Computed values

1. Ag1 Cd1 Li1 O4 Si1 (I-4): r²SCAN+rVV10 elastic shear modulus 27 GPa, Young's modulus (Y) 73 GPa
2. Ca2 In1 Li1 Si2 (Pnma): r2SCAN theoretical band gap 0.11 eV
3. S4 Se1 Zn5 (I-4): r²SCAN+rVV10 heat of formation -0.94 eV/atom
4. B2 S3 (P-6c2), (0001) face: r²SCAN+rVV10 valence band maximum below the vacuum level 6.56 eV
5. Ni23 Y6 (Fm-3m), hydrogen in an interstitial position: r2SCAN E_bind (single H interstitial) 1.15 eV, relaxation volume of one H interstitial -2.3 Å³, change in the cell's net magnetic moment due to a single hydrogen interstitial -0.99 Bohr magnetons
6. Ni37 O38 Pb1 (R-3): r²SCAN+U heat of formation -1.19 eV/atom
7. Al1 Pt1 Sc1 (P-62m): r2SCAN density 8.43 g/cm³, energy above the lowest-energy combination of other phases 37 meV per atom, crystal binding energy relative to isolated atoms 5.63 eV/atom, DOS at the Fermi level 0.73 per eV per atom
8. Mg4 Pr6 Pt7 Y17 (P63mc): PBEsol bulk modulus B0 59 GPa
9. LiLa2AsO6 (R-3): HSE06 V/N 11.4 Å3/atom
10. Ba4 Si1 Te2 (I-42d): HSE06 theoretical minimum direct energy gap 1.06 eV, theoretical band gap with SOC 1.04 eV
11. Ca9Y2O12 (C2/m), (10-1) surface: r2SCAN surface energy 0.83 J m-2
12. Mo3 Si5 Zn1 (C2): r2SCAN mean formation energy of a set of vacancies 2.28 eV
13. Nd3Mn4Sn4 (Immm): r2SCAN density 7.16 g/cm³, energy above the lowest-energy combination of other phases -19 meV per atom, DOS at the Fermi level 0.52 per eV per atom
14. Al7 In1 Sb8 (Pmn21), hydrogen in an interstitial position: r²SCAN+rVV10, against HSE06's band edges donor ionization energy 1.16 eV, acceptor energy level EA measured from the top of the valence band 0.21 eV, distance of the deepest charge transition level from the closer band edge 0.21 eV, H⁺ interstitial formation energy at the valence band edge 1.65 eV
15. Sc3Hf2B4N3 (P3m1), (10-12) surface: r2SCAN surface energy 2.59 J m-2
16. LiTlCa2O4 (I4/mmm): HSE06 theoretical minimum direct energy gap 2.69 eV, theoretical band gap with SOC 1.72 eV
17. La1 S4 Sc2 (Cmcm): r2SCAN V/N 21.3 Å3/atom
18. Ba9 F2 Hf6 O23 Sc2 (I4/mmm): r2SCAN bulk modulus B0 142 GPa
19. Li4 N6 Si2 Sr3 (C2/m): r2SCAN heat of formation -1.07 eV/atom
20. Al1 Li1 N4 Si2 (Pc): r2SCAN theoretical band gap 5.15 eV
21. Cd4 S7 Te1 (R3): HSE06 theoretical band gap 1.88 eV
22. Al1 Ga4 N5 (P-4m2): HSE06 theoretical minimum direct energy gap 3.33 eV, theoretical band gap with SOC 3.32 eV; vs experiment: Al0.2Ga0.8N (alloy, P63mc): optical gap = 3.88 eV (film, 298 K, n-type, on sapphire, transmission cut-off near 320 nm, optical transmission), band gap = 3.81 eV (film, photoluminescence peak)
23. Ti2V3CrB2C4 (Pmmn): r2SCAN V/N 9.2 Å3/atom
24. Ge1 Pt2 Rh3 (P3m1), (0001) face: r²SCAN+rVV10 surface energy 1.72 J m-2
25. Ni3Ga2Ge (P6/mmm): r2SCAN bulk modulus B0 149 GPa
26. (NO2)8(ClF6)(PF6)7 (Cmmm): HSE06+D3 density 2.53 g/cm³
27. C2 Ir3 W3 (P-6m2): r2SCAN V/N 12.6 Å3/atom
28. Ag18 F16 I4 O1 Tc1 (P2/m): HSE06 theoretical band gap 1.34 eV
29. As1 C1 Zr4 (Cmc21): r2SCAN heat of formation -0.81 eV/atom
30. In2P3N7 (P-421m): DD-RSH-CAM with spin-orbit coupling theoretical band gap 3.40 eV
31. Mn2 Rh3 Sb1 (P-3m1), (11-21) face: r2SCAN surface energy 1.69 J m-2
32. Zr2S (P4/nmm): r²SCAN+rVV10 (remark: the magnetic order is undecided) magnetic moment 0.00 Bohr magnetons per atom